Computed values

## FeRuSe2Te2 in P2/m, under biaxial strain of +0.5% in the (100) plane
PET-OMat-S (machine-learned potential) results
lowest optical phonon at the zone centre (negative if imaginary): 113.3 cm⁻¹

## RuNi in P4/mmm
SevenNet-l3i5 (machine-learned potential) results
lowest optical phonon at the zone centre (negative if imaginary): 135.7 cm⁻¹

## CaLaAlO4 in I4mm
SevenNet-0 (machine-learned potential) results
lowest optical phonon at the zone centre (negative if imaginary): 117.9 cm⁻¹

## Ga<sub>3</sub>AlP<sub>3</sub>Sb in Pmm2
DFT (LDA) results
lowest optical phonon at the zone centre (negative if imaginary): 59.92 cm⁻¹

## ordered ZnSe<sub>0.5</sub>Te<sub>0.5</sub> in R3m
DFT-PBE results
lowest optical phonon at the zone centre (negative if imaginary): 47.16 cm⁻¹

## half-Heusler YNiBi in F-43m, +3% biaxial strain in the (001) plane
revPBE results
lowest optical phonon at the zone centre (negative if imaginary): 130.8 cm⁻¹

## YCuTe<sub>2</sub> in P3m1, under biaxial strain of -1.2% in the (10-10) plane
PET-MAD-S 1.6+D3(BJ) (machine-learned potential) results
lowest optical phonon at the zone centre (negative if imaginary): 73.46 cm⁻¹

## CoCu3 in Pm-3m
PET-OMat-S (machine-learned potential) results
lowest optical phonon at the zone centre (negative if imaginary): 167.3 cm⁻¹

## KNaGa<sub>2</sub>Te<sub>4</sub> in I422, under uniaxial strain of +2% in the [110] direction
MACE-MPA-0 (machine-learned potential) results
lowest optical phonon at the zone centre (negative if imaginary): 27.21 cm⁻¹

## PtTe2 in P-3m1
DFT (LDA) results
lowest optical phonon at the zone centre (negative if imaginary): 108.6 cm⁻¹

## Ni<sub>3</sub>Pd in Fm-3m, at a pressure of 4 GPa
MACE-MPA-0 (machine-learned potential) results
lowest optical phonon at the zone centre (negative if imaginary): 167.8 cm⁻¹

## Ge2ZrSiO6 in Pmm2
SevenNet-0 (machine-learned potential) results
lowest optical phonon at the zone centre (negative if imaginary): -272.6 cm⁻¹

## CdHgZn<sub>2</sub>S<sub>4</sub> in P3m1
MACE-MPA-0 (machine-learned potential) results
lowest optical phonon at the zone centre (negative if imaginary): 27.89 cm⁻¹

## ordered AlAs<sub>0.5</sub>P<sub>0.5</sub> in R3m
MACE-MPA-0+D3(BJ) (machine-learned potential) results
lowest optical phonon at the zone centre (negative if imaginary): 91.25 cm⁻¹

## Zn4S3Se in P3m1
DFT-PBEsol results
lowest optical phonon at the zone centre (negative if imaginary): 45.81 cm⁻¹

## PbCaFeNbO<sub>6</sub> in F-43m
MACE-MPA-0 (machine-learned potential) results
lowest optical phonon at the zone centre (negative if imaginary): -193.0 cm⁻¹

## VN (vanadium nitride) in P6<sub>3</sub>/mmc, under biaxial strain of -1% in the (0001) plane
GFN1-xTB (tight binding) results
lowest optical phonon at the zone centre (negative if imaginary): 198.7 cm⁻¹

## MgCd4S5 in I-4
PET-MAD-S 1.6 (machine-learned potential) results
lowest optical phonon at the zone centre (negative if imaginary): 59.07 cm⁻¹

## corundum-type gallium(III) oxide, under biaxial strain of +2.4% in the (0001) plane
DFT-PBEsol results
lowest optical phonon at the zone centre (negative if imaginary): 145.4 cm⁻¹
mean electronic relative permittivity: 4.624
long-wavelength refractive index (mean over directions): 2.150
birefringence (extraordinary less ordinary index): -0.058
expt.: Ga2O3 (R-3c): refractive index 2.01 (film, 269 nm, at 633 nm, spectroscopic ellipsometry); unstrained Ga2O3 (α, corundum, R-3c): electronic permittivity 3.69

## LaZn<sub>2</sub> in P6/mmm
DFT (LDA) results
lowest optical phonon at the zone centre (negative if imaginary): 115.3 cm⁻¹

## ordered Cd<sub>0.875</sub>Zn<sub>0.125</sub>Se in P3m1
PET-OMat-S (machine-learned potential) results
lowest optical phonon at the zone centre (negative if imaginary): 17.95 cm⁻¹

## CSiO4 in F-43m
DFT (LDA) results
lowest optical phonon at the zone centre (negative if imaginary): -227.5 cm⁻¹

## hexagonal lanthana
DFT-PBE results
lowest optical phonon at the zone centre (negative if imaginary): 97.02 cm⁻¹

## ordered PbS<sub>0.5</sub>Se<sub>0.5</sub> in R-3m
PET-MAD-S 1.6 (machine-learned potential) results
lowest optical phonon at the zone centre (negative if imaginary): 45.90 cm⁻¹